Calculated properties

| Compound | Space group | Case | Method | Volume [Å³/atom] | measured |
|---|---|---|---|---|---|
| Ga6AlP2As5 | Cm | - | PBEsol+D3(BJ) | 22 | - |
| GeSSe | P63mc | - | PET-OMat-S+D3(BJ) (machine-learned potential) | 21 | - |
| InN | - | -1% biaxial strain in the (10-10) plane | GFN1-xTB (tight binding) | 17 | unstrained InN (P63mc): volume 15.39 Å³/atom (diffraction) |
| NiFe | Pm-3m | - | PET-OMat-S (machine-learned potential) | 11 | NiFe (P4/mmm): volume 11.49 Å³/atom (diffraction) |
| CuAu-ordered GaAlAs2 | P-4m2 | -0.5% biaxial strain in the (001) plane | DFT-LDA | 22 | - |
| WNbCo6 | P-6m2 | - | MACE-MPA-0 (machine-learned potential) | 12 | - |
| SnGe | R-3m | - | DFT-LDA | 28 | - |
| NaMnBi | P4/nmm | -1.5% biaxial strain in the (110) plane | DFT (r2SCAN) | 26 | - |